Computed values

## Cs2PbBr6 (cesium lead bromide) (Fm-3m)
HSE06 hybrid DFT results
theoretical smallest direct gap: 1.576 eV

## Rb2BaPtO4 (rubidium barium platinum oxide) (I-4m2)
HSE03 results
remark: doubtful
theoretical smallest direct gap: 0.385 eV

## GaAl2B2N5 (Cm), +1.8% shear strain between [001] and [010]
optB88-vdW results
theoretical smallest direct gap: 3.261 eV

## InGa6As7 (indium gallium arsenide) (R3m)
HSE06 hybrid DFT results
theoretical smallest direct gap: 0.889 eV

## LaZnAsO (R-3m)
HSE06 hybrid DFT results
theoretical smallest direct gap: 1.691 eV
measured: LaZnAsO (tetragonal ZrCuSiAs-type, P4/nmm): band gap 1.5 eV (quoted from earlier work)

## SnGeSeTe (Pmn21)
HSE06 hybrid DFT results
theoretical smallest direct gap: 1.042 eV

## PdMgF6 (R-3)
HSE06 hybrid DFT results
theoretical smallest direct gap: 4.079 eV

## RbTlPb2Cl6 (rubidium thallium lead chloride) (R3), on the lattice of KTlPb2Cl6
TASK results
theoretical smallest direct gap: 4.280 eV

## T-YNbO4
DFT-LDA results
theoretical smallest direct gap: 4.069 eV
measured: YNbO4 (C2/c): optical gap 4.4 eV (luminescence excitation spectrum)

## stannite-type Cu2CdSiTe4
MS1 results
theoretical smallest direct gap: 0.697 eV

## SrBiBO4 (C2/m), on the lattice of BaBiBO4
r2SCAN meta-GGA results
theoretical smallest direct gap: 3.570 eV

## Ca2In3GaTe8 (calcium indium gallium telluride) (Pm), +3.6% biaxial strain in the (010) plane, other dimensions held
evGW0@r2SCAN results
theoretical smallest direct gap: 2.098 eV

## KSnS3 (P-1), -4.5% biaxial strain in the (001) plane
r2SCAN meta-GGA results
theoretical smallest direct gap: 1.892 eV

## AuCN (P6mm)
sX-LDA results
theoretical smallest direct gap: 2.857 eV

## Tl3RbS2 (thallium rubidium sulfide) (P-4m2), at 0.5 GPa
HSE06 hybrid DFT results
remark: doubtful
theoretical smallest direct gap: 0.622 eV

## CaAl2TiO6 (calcium aluminum titanium oxide) (R-3)
HSE06 hybrid DFT results
theoretical smallest direct gap: 5.206 eV

## tetragonal BaO2 (I4/mmm)
HSEsol results
theoretical smallest direct gap: 3.641 eV

## zircon-type ScVO4 (I41/amd)
optB86b-vdW+U results
theoretical smallest direct gap: 2.928 eV
measured: optical gap 3.49 eV (77 K, lowest band of the luminescence excitation spectrum)

## antiperovskite Sr3SnO
HISS+SOC results
theoretical smallest direct gap: 0.205 eV

## SnWMoS6 (Cm), -1% uniaxial strain along [010]
DD-PBE0 results
theoretical smallest direct gap: 0.756 eV

## KScC2O6 (R-3)
HSE12s results
theoretical smallest direct gap: 6.310 eV

## LiGaSeS (I212121)
QSGW results
theoretical smallest direct gap: 4.731 eV

## H2HgF4 (C2/m), at 3 GPa
HSE06+D3 results
remark: doubtful: two programs disagree under rVV10
theoretical smallest direct gap: 4.511 eV

## Zn2Ga2O5 (R3m), -1.5% biaxial strain in the (10-10) plane
HSE06 hybrid DFT results
theoretical smallest direct gap: 3.064 eV
energy relative to the unstrained cell: 3.611 meV/atom
mean in-plane stress, positive in tension: -3.530 GPa

## SrB2PtO6 (R-3), +3% biaxial strain in the (11-20) plane
HSE06 hybrid DFT results
theoretical smallest direct gap: 4.036 eV

## Zn4Hg3S6Se (R3m), at 1 GPa
HSE06 hybrid DFT results
theoretical smallest direct gap: 0.836 eV

## AuZn2AlTe4 (gold zinc aluminum telluride) (I-42m)
mTASK results
theoretical smallest direct gap: 2.012 eV

## NSe (C2/c), at 2 GPa
HSE12s results
theoretical smallest direct gap: 2.564 eV

## SrPb5Te6 (strontium lead telluride) (C2/m), +4.5% biaxial strain in the (010) plane
HSE06 hybrid DFT results
theoretical smallest direct gap: 1.492 eV

## Mg3Hf2TiIr3Ga3 (Imm2)
HSE06 hybrid DFT results
theoretical smallest direct gap: 1.711 eV

## ZnGeTeO6 (P312)
DFT (PBEsol) results
theoretical smallest direct gap: 2.011 eV

## Na2GeMoN4 (I-4)
M06 results
theoretical smallest direct gap: 3.970 eV